First-principles data

Q: What does vdW-DF-C09 give for a neutral Al-on-Ga antisite in AlGaO3 (space group #161) (40-atom host supercell)?
A: The computed widest gap near the Fermi level is 3.973 eV and the computed gap between filled and empty levels is 3.973 eV.
As measured, AlGaO3 (alloy, R-3c) has a band gap of 6.45 eV (film, XPS energy-loss onset).

Task: estimate the GLLB-SC result for PbSe (space group #63).
Answer: mean electron mass 0.16 electron masses
Experiment gives PbSe (NaCl type, Fm-3m) an electron mass of 0.048 m_e (density-of-states, single valley).

Task: estimate the rSCAN result for a neutral O interstitial defect in ZnNaAs (space group #129) (24 atoms per supercell, pure elements as reference) (remark: doubtful: it includes the strain energy of another functional's geometry).
Answer: defect formation energy -1.66 eV

Q: What does PBE0 give for Ta-site Ti in TaAlN2O (space group #9) (1 out of 6)?
A: The computed widest gap near the Fermi level is 2.665 eV, the computed gap between filled and empty levels is 2.235 eV, the net spin moment of the cell is 1 μB and the largest spin moment on one atom is 0.589 μB.

Task: estimate the optB86b-vdW result for a PbF2(001) slab (space group #92) (6.0-Å-thick slab).
Answer: computed band gap 4.11 eV
In the lab, bulk PbF2 (phase not stated) shows a band gap of 5.8 eV (300 K).

Q: What does DFT-LDA give for an isolated sheet of VOCl (space group #59) (1-layer-thick film)?
A: The density of states within about 0.2 eV of the Fermi level is 0.869 states/eV per atom, the spin polarisation near the Fermi level is 98.87 % and the largest spin moment on one atom is 1.853 μB.

Task: estimate the r2SCAN meta-GGA result for Sb-site Sn in AlInPSb (space group #160) (1 out of 7).
Answer: lattice constant a 4.256 Å, lattice constant c 21.02 Å, mean distance from the doped site to its 4 nearest neighbours 2.661 Å and change in volume per atom 0.036 %

Q: What does PW91 give for a SnMo3(0001) slab (space group #194) (9.3-Å-thick slab) (remark: doubtful: it includes the strain energy of another functional's geometry)?
A: The surface energy is 1.24 J/m².

Task: estimate the DFT-LDA result for an isolated sheet of SnCdI3Br (space group #8) (1-layer-thick film).
Answer: cleavage energy 0.19 J/m²

Task: estimate the DFT (PBE) result for the (0001) surface of alpha-quartz GeO2 (space group P3221) (7.7 Å film).
Answer: ionization potential 8.21 eV

Task: estimate the DFT (PBEsol) result for the (110) surface of InSn (space group P4/mmm) (9.4 Å film).
Answer: density of states within about 0.2 eV of the Fermi level 0.597 states/eV per atom

Q: What does DFT (PBE) give for a neutral missing Ta atom in Ta2HfC3 (space group #164) (24 atoms per supercell, pure elements as reference)?
A: The defect formation energy is 5.39 eV.